γ-Zr(H2PO4)(PO4)·2H2O: theory against experiment

Volume: calculated: r2SCAN+rVV10 11.23 Å³/atom | expt.: 11.48 Å³/atom (diffraction)
Density: calculated: r2SCAN+rVV10 2.48 g/cm³ | expt.: 2.43 g/cm³ (γ)